Simulation summary

When wurtzite mercury telluride in P6_3mc (+2.4% (11-20) biaxial strain, out-of-plane dimension fixed) is calculated with BLYP, the E_strain is 9.635 meV per atom and the mean in-plane stress σ∥ (positive = tensile) is 1.530 GPa.
When PtSn2S6 in P-3m1 is calculated with LDA, the electron band mass is 0.40 m₀.
When gamma-HMnO2 in P21/c (+0.75% shear strain between [100] and [010]) is calculated with GGA-PBEsol, the orientationally averaged effective hole mass (harmonic average) is 1.685 m₀, the largest local spin magnetic moment μ_spin is 3.459 μB, the E_strain is 0.103 meV per atom and the shear stress is 0.509 GPa.
We ran GGA-PBE on Mg6VMn6 in C222 and found that its cell parameter a is 5.067 Å, its cell parameter along the b axis is 8.961 Å and its unit-cell parameter c is 9.677 Å.
We ran revPBE on tantalum pentoxide in Pmmn and found that its theoretical minimum direct band gap is 2.676 eV. Measurements on Ta2O5 (Amm2) find a band gap of 4.0 eV (powder, diffuse reflectance).
When Zr3CN2 in Immm (-2% uniaxial strain along [001]) is calculated with GGA-PBEsol, the volume per atom is 11.9 Å^3/atom.
When KFeSe2 in C2/c is calculated with GGA-PBEsol (remark: doubtful: the gap is so narrow that the bands may be inverted), the electron band mass is 2.11 m₀.
We ran GGA-PBEsol on InAlO3 in R3c (+1% (11-20) biaxial strain, out-of-plane dimension fixed) and found that its electron band mass is 0.28 m₀.
We ran r2SCAN+rVV10 on Zr3NbMo2N6 in Cm (remark: doubtful: it includes the strain energy of another functional's geometry) and found that its ΔHf is -1.30 eV per atom.
When Ni3Sn2Sb2 in C2/m (+0.5% uniaxial strain along [001]) is calculated with GGA-PBE, the largest Sb–ligand distance in the first coordination shell is 2.758 Å and the avg. transverse strain εT is -0.158 %.
We ran GGA-PBEsol on Hf3MoN2 in Amm2 (uniaxial [001] strain of +3.6%, laterally clamped) and found that its electronic density of states near the Fermi level (within about 0.2 eV) is 0.552 states/eV per atom, its E_strain is 23.27 meV per atom and its uniaxial tensile stress (negative in compression) is 13.62 GPa.
We ran GGA-PBEsol on TaMoC2 in P-3m1 and found that its second-order elastic constant C13 is 259.1 GPa, its second-order elastic constant C33 is 669.4 GPa, its second-order elastic constant C44 is 237.0 GPa, its ν (Hill average) is 0.247, its polycrystalline P-wave velocity is 7.262 km s⁻¹ and its isotropic aggregate VS is 4.210 km s⁻¹.
We ran GGA-PBE on Sc2InAlN4 in R-3m (+2.4% (0001) biaxial strain, out-of-plane dimension fixed) and found that its orientationally averaged effective hole mass (harmonic average) is 0.651 m₀.
When sodium thioarsenate in P-42_1c (+2.4% biaxial strain parallel to (100)) is calculated with PBE+D3(BJ), the theoretical energy gap is 1.21 eV.
When Cs2LaTa2O8 in P4/mmm (-0.8% uniaxial strain along [100]) is calculated with MACE-MPA-0 (machine-learned potential), the E_strain is 0.553 meV per atom and the uniaxial tensile stress (negative in compression) is -1.244 GPa.
When ScCr2 in P6_3/mmc is calculated with GGA-PBEsol (remark: without LO-TO splitting), the highest-frequency Γ mode without LO–TO splitting is 308 cm^-1.
We ran r²SCAN on MnP-type NiSi in Pnma and found that its electronic density of states near the Fermi level (within about 0.2 eV) is 0.265 states/eV per atom.
When silver in Fm-3m is calculated with SCAN, the B0 is 112 GPa. In experiments on it, the bulk modulus is 100.7 GPa (fcc).
When HfNb2N3 in P-3m1 is calculated with GGA-PBE, the electronic density of states near the Fermi level (within about 0.2 eV) is 0.438 states/eV per atom.
We ran Stillinger-Weber (force field) on ordered ZnTe0.25Se0.75 in P-43m and found that its volume per atom is 24.3 Å^3/atom.
When Cr6Ir7In8Al8 in Fmm2 is calculated with GGA-PBE, the ΔHf is -0.15 eV per atom.
We ran PBE+D3(BJ) on CuAu-ordered In0.5Ga0.5Sb and found that its volume per atom is 31.9 Å^3/atom.
When Zn3SSe2 in P3m1 is calculated with GGA-PBEsol, the cell parameter a is 3.915 Å, the unit-cell parameter c is 9.598 Å, the calculated density is 5.034 g cm⁻³ and the mean nearest-neighbour distance is 2.375 Å.
We ran LDA on cubic K3ScF6 in Fm-3m and found that its theoretical energy gap is 6.13 eV.